crystal  symmetry  system  functional  volume [Å³/atom]  measured
Mo2RuCuAl8  Pmm2  -1% biaxial strain in the (001) plane  DFT (PBEsol)  17.3  -
ordered In₀.₇₅Ga₀.₂₅S  No. 97  -  DFT (PBEsol)  23.0  -
PbRu₃O₈  No. 12  -  GFN1-xTB (tight binding)  11.8  -
Cs₂SiF₆  No. 225  -1% uniaxial deformation along [111]  PET-MAD-S 1.6 (machine-learned potential)  19.4  unstrained Cs2SiF6 (Fm-3m): volume 19.52 Å³/atom (diffraction)
Li₂MgPb  No. 194  -  MACE-MPA-0 (machine-learned potential)  22.7  Li2MgPb (Fm-3m): volume 19.49 Å³/atom (diffraction)
ZrCl₄  No. 13  under an applied pressure of 6 GPa  PBE+D2  22.5  ZrCl4 (P2/c) at ambient pressure: volume 27.82 Å³/atom (diffraction)
PbRuO₃  No. 74  -  r2SCAN meta-GGA  12.4  -
ordered ZnSe₀.₅S₀.₅  No. 156  -1% uniaxial deformation along [112̄0]  PET-OMat-S (machine-learned potential)  21.8  -
NbP  No. 194  starting model isostructural with NiAs  RPBE  16.2  -
Ba₄PdO₆  No. 167  biaxially strained by +1.6% in the (101̄0) plane  MACE-MPA-0 (machine-learned potential)  18.5  -
PtIrSi₂  No. 31  biaxially strained by +1% in the (001) plane  DFT-LDA  14.5  -
ordered LiTa₀.₅Nb₀.₅O₃  No. 107  biaxially strained by +1.5% in the (001) plane  PET-OMat-S+D3(BJ) (machine-learned potential)  12.9  -